Simulation summary

- GeMgO₃ (I4/mcm), at 2.5 GPa: SevenNet-l3i5 (machine-learned potential) average volume per atom 9.8 A^3/atom [lab value: GeMgO3 (C2/c) at ambient pressure: volume = 10.88 Å³/atom (293 K, diffraction)]
- Al8P7As (R3): MACE-MPA-0 (machine-learned potential) average volume per atom 19.6 A^3/atom
- O₄TaY (P2₁), -0.5% biaxial strain in the (010) plane: CHGNet 0.3.0 (machine-learned potential) average volume per atom 12.3 A^3/atom [lab value: unstrained O4TaY (P2/c): volume = 12.25 Å³/atom (diffraction)]
- NbO₆Pb₂Y (Fm3̄m): PBEsol average volume per atom 14.4 A^3/atom
- CuOSbSe (R3m): SevenNet-0 (machine-learned potential) average volume per atom 18.8 A^3/atom
- hcp Nb (P6₃/mmc): PBE average volume per atom 18.6 A^3/atom [lab value: Nb (Im-3m): volume = 17.98 Å³/atom (diffraction)]
- BrCl₃Na₄ (Pm3̄m), +3% biaxial strain in the (001) plane: PET-MAD-S 1.6 (machine-learned potential) average volume per atom 24.2 A^3/atom
- MnO₆Sr₂Ti (P4/mmm), +0.8% biaxial strain in the (001) plane: PBEsol (remark: not the ground state) average volume per atom 11.5 A^3/atom
- rhombohedral BiFeO₃ (R3c), at 3 GPa: PET-OMat-S (machine-learned potential) average volume per atom 12.6 A^3/atom [lab value: BiFeO3 (R3c) at ambient pressure: volume = 12.46 Å³/atom (298 K, diffraction)]
- fcc Ag: LAK average volume per atom 19.3 A^3/atom [lab value: volume = 16.87 Å³/atom (diffraction)]
- SnMoSe4 (P3m1): rev-vdW-DF2 average volume per atom 23.4 A^3/atom
- Bi₄Cu₃Mg₃ (P4̄3m): PET-OMAD-S (machine-learned potential) average volume per atom 26.2 A^3/atom
- Mg₃O₈Zn₅ (P3m1): rigid-ion Morse (force field) average volume per atom 11.8 A^3/atom
- Li₄P₂Sr (R3̄m): PBEsol average volume per atom 17.3 A^3/atom
- Se₅WZr (I4mm), at 1.5 GPa: PBE average volume per atom 39.5 A^3/atom
- CdO₄Sn₂Zn (Imm2), at 1.5 GPa: rev-vdW-DF2 average volume per atom 16.2 A^3/atom